Hg11Ga4P4Cl16 (C2/m): calculated and measured properties

Volume. Calculations give 28.7 Å³/atom with r2SCAN+rVV10, 29.51 Å³/atom with PET-OMAD-S (machine-learned potential) and 27.41 Å³/atom with DFT-LDA. Measurements give 29.07 Å³/atom (293 K, diffraction).